{"formula": "Ce7 Ni3", "sg": "P63mc", "xc": "GGA-PBEsol", "remark": "it relaxed far from the starting structure", "bulk modulus [GPa]": 60, "experiment": "bulk modulus = 24.6 GPa (298 K)"}
{"formula": "trigonal lithium niobate", "xc": "r²SCANh", "volume [Å³/atom]": 10.5, "experiment": "volume = 10.62 Å³/atom (293 K, diffraction)"}
{"formula": "BiCuOSe", "sg": "P4/nmm", "xc": "PBE0", "elastic constant C33 [GPa]": 109, "elastic constant C44 [GPa]": 31.1, "elastic constant C66 [GPa]": 49.1}
{"formula": "cobalt carbonate (CoCO3)", "sg": "R-3c", "xc": "GGA-PBEsol", "isotropic shear modulus [GPa]": 57.5, "isotropic Young's modulus [GPa]": 150, "isotropic Poisson's ratio": 0.304, "elastic constant C11 [GPa]": 246, "elastic constant C12 [GPa]": 115, "elastic constant C13 [GPa]": 78.7}